We ran HSE06 on CdInPSe (space group R3m) and found that its electron effective mass is 0.09 electron masses.

We ran GGA-PBEsol on InGa3AlAs5 (space group Imm2) and found that its longitudinal speed of sound in a polycrystal is 4.806 km/s, its transverse speed of sound in a polycrystal is 2.735 km/s and its elastic Debye temperature is 314.9 K.

When CsGaSbH (space group P3m1) is calculated with SevenNet-l3i5+D3(BJ) (machine-learned potential), the formation energy is -0.3 eV per atom.

When AsSe5F (space group P1) is calculated with HSE06+D3(BJ), the bulk modulus is 16 GPa.

When wolframite-type MgMoO4 ((001) biaxial strain, ε = -1.2%) is calculated with r²SCAN, the lattice constant a is 4.634 Å, the lattice constant b is 5.632 Å, the lattice constant c is 4.926 Å, the density is 4.760 g/cm³, the mean distance to the nearest neighbour is 1.852 Å and the shortest distance from O to its first shell of neighbours is 1.774 Å.

When K2GaO2F (space group P-3m1) is calculated with PET-OMat-S (machine-learned potential), the shear modulus (Hill average) is 31.01 GPa, the Young's modulus (Hill average) is 82.04 GPa, the elastic constant C11 is 109.6 GPa, the elastic constant C12 is 76.16 GPa, the elastic constant C13 is 39.38 GPa and the elastic constant C33 is 166.5 GPa.

When Sr2ScSbO6 (space group I4/m) is calculated with r²SCAN+D3(BJ), the volume is 13 Å³ per atom.

When HgBiSbF8 (space group Cm) is calculated with r²SCAN, the electron effective mass is 1.48 electron masses.

When LiBrF2 (space group R-3m) is calculated with GGA-PBEsol, the electron effective mass is 0.82 electron masses.

We ran PET-OMat-S (machine-learned potential) on Al6C3TeS2 (space group C2) and found that its transverse speed of sound in a polycrystal is 4.192 km/s and its elastic Debye temperature is 543.4 K.

We ran r²SCAN on Al2STe2 (space group Imm2) and found that its transverse speed of sound in a polycrystal is 2.152 km/s and its elastic Debye temperature is 229.1 K.

When Mg3La3CuAu2Zn3 (space group Imm2) is calculated with PET-OMat-S (machine-learned potential), the shear modulus (Hill average) is 13.62 GPa, the Young's modulus (Hill average) is 37.95 GPa, the highest zone-centre vibration of the computed cell is 184.8 cm⁻¹, the energy of mixing from MgLaCuZn and MgLaAuZn in the F-43m structure is -0.100 meV/atom, the Poisson's ratio (Hill average) is 0.394 and the longitudinal speed of sound in a polycrystal is 3.303 km/s.

We ran sX-LDA on In4As2PSb (space group I-4) ((001) biaxial strain, ε = -1%) and found that its volume is 28 Å³ per atom.

We ran CAM-B3LYP on NaCa2TaO5 (space group Immm) and found that its volume is 14 Å³ per atom.

When BeZn3S4 (space group R3m) is calculated with HSE06+BSE, the refractive index at 589 nm with excitons is 2.544.

When Hf3Al4B2 (space group R32) is calculated with optB88-vdW, the formation energy is -0.3 eV per atom.

When TiZrW2Si2 (space group I4mm) is calculated with MACE-MPA-0 (machine-learned potential), the volume is 17 Å³ per atom.

When antifluorite Ca2Ge ((001) biaxial strain, ε = -1.5%) is calculated with PET-OMat-S (machine-learned potential), the volume is 30 Å³ per atom. Measurements on unstrained Ca2Ge (P63mc) find a volume of 31.39 Å³/atom (diffraction).

We ran PET-OMAD-S (machine-learned potential) on TiTaInC (space group P-6m2) and found that its lowest optical phonon at the zone centre (negative if imaginary) is 58.29 cm⁻¹.

We ran TPSSh on Zn2Cd2SSe2Te (space group P1) (remark: doubtful: it includes the strain energy of another functional's geometry) and found that its energy of mixing from Zn4SSe2Te and Cd4SSe2Te in the I-4 structure is 3.956 meV/atom.

We ran CAM-B3LYP on Rb2AuF (space group Cmcm) and found that its volume is 32 Å³ per atom.

We ran GGA-PBEsol on Cu (space group Fm-3m) and found that its electron-phonon coupling constant λ is 0.119 and its electrons' mean free path at 300 K is 41.09 nm. In the lab, it shows an electron–phonon coupling constant of 0.08 (femtosecond pump-probe reflectivity).

When WP2 (space group C2/m) (-3% biaxial strain in the (100) plane) is calculated with r²SCAN, the density of states within about 0.2 eV of the Fermi level is 0.273 states/eV per atom, the energy relative to the unstrained cell is 35.87 meV/atom and the mean in-plane stress, positive in tension is -13.57 GPa.

When CsHgInI6 (space group P312) is calculated with MS-B86bl, the formation energy is -0.7 eV per atom.

When CdHgZn2Se4 (space group Cm) is calculated with LDA+U (remark: doubtful: the gap is so narrow that the bands may be crossed or inverted), the calculated smallest direct gap is 0.124 eV.

When Sc2AsPS8 (space group P1) is calculated with rVV10, the hole mass (harmonic mean over directions) is 1.361 m_e, the shear modulus (Hill average) is 14.34 GPa, the Young's modulus (Hill average) is 36.16 GPa, the highest zone-centre vibration of the computed cell is 552.8 cm⁻¹, the energy of mixing from ScPS4 and ScAsS4 in the P-1 structure is 2.655 meV/atom and the Poisson's ratio (Hill average) is 0.261.

We ran r²SCAN on Ti4AuAsC2 (space group P-6m2) and found that its density of states within about 0.2 eV of the Fermi level is 0.673 states/eV per atom.

When NbWSSe3 (space group P3m1) (2 GPa) is calculated with r²SCAN+rVV10, the density of states within about 0.2 eV of the Fermi level is 0.443 states/eV per atom.

We ran AM05 on Ba2SnO4 (space group Fddd) and found that its volume is 20 Å³ per atom. Measurements on Ba2SnO4 (I4/mmm) find a volume of 16.17 Å³/atom (diffraction).

We ran BEEF-vdW on MgCuSn (space group F-43m) (remark: doubtful: it includes the strain energy of another functional's geometry) and found that its formation energy is -0.1 eV per atom.

When CsAcF4 (space group P4/mmm) (+3% strain applied along the [001] axis) is calculated with rSCAN, the volume is 21 Å³ per atom.

When CsRbPb2F6 (space group Pm) is calculated with GGA-PBEsol, the formation energy is -2.4 eV per atom.